[GGA-PBEsol] LiPbAlBi2 (space group Pmmm), +3.6% biaxial strain in the (001) plane, other dimensions held (remark: doubtful: the k-mesh, or the interpolation on it, may be too coarse): DOS near EF (about ±0.2 eV) = 0.564 states/eV per atom
[PBE0@PBE] Ge3Si3N8 (space group Pm), under +3% shear between [100] and [010]: theoretical direct gap Eg,dir = 5.627 eV
[rev-vdW-DF2] Sn4SSe3 (space group Pm), external pressure of 6 GPa: theoretical electronic band gap = 0.18 eV [expt.: Sn4SSe3 (alloy, Pnma) at ambient pressure: band gap = 0.94 eV (300 K)]
[PBE+D4] Al2AsSb (space group P3m1): incompressibility = 61 GPa
[GGA-PBEsol] Sn3SSe5, sheet (remark: doubtful): effective mass of electrons = 0.32 m₀
[GGA-PBEsol] Ti2HfPb3O9 (space group P4mm): atomic volume = 13.0 Å³ per atom
[GGA-PBE] CuS2 (space group Pnnm), +1.5% uniaxial deformation along [100]: atomic volume = 16.8 Å³ per atom [expt.: unstrained CuS2 (P21): volume = 15.46 Å³/atom (293 K, diffraction)]
[GGA-PBEsol] Ti2SrBaO6 (space group Pmm2), +2.25% uniaxial deformation along [100]: effective mass of electrons = 0.58 m₀
[PET-OMAD-S (machine-learned potential)] Al6MoTi (space group P4/mmm), -2.4% biaxial strain parallel to (001): atomic volume = 14.5 Å³ per atom
[GGA-PBEsol] MnRb2F6 (space group Fm-3m), -0.8% biaxial strain parallel to (111): largest atomic spin magnetic moment = 2.691 Bohr magnetons, E(ε) − E(0) = 0.533 meV per atom, mean in-plane stress σ∥ (positive = tensile) = -0.286 GPa
[PBE+D3(BJ)-ATM] ZrSnBa2O6 (space group P4/mmm) (remark: doubtful): direction-averaged hole mass mh (harmonic mean) = 1.395 m₀
[GGA-PBE] PtVSSe3 (space group P3m1), -4.5% biaxial strain parallel to (0001): net spin moment = 0.18 μB/atom
[PET-OMat-S+D3(BJ) (machine-learned potential)] CdSCl (space group P2_1/m): lowest q = 0 optical phonon frequency ν_opt (minus sign if imaginary) = 53.53 cm^-1
[TPSS] PdCoFe2 (space group Cmmm) (remark: doubtful: it includes the strain energy of another functional's geometry): formation energy from the elements = 0.06 eV atom⁻¹
[PW91] In4As3P (space group P-43m): atomic volume = 28.6 Å³ per atom
[LDA (VWN)] Pd2Pt (space group Cmcm) (remark: doubtful: it includes the strain energy of another functional's geometry): ΔE relative to the I4/mmm configuration = -6.173 meV per atom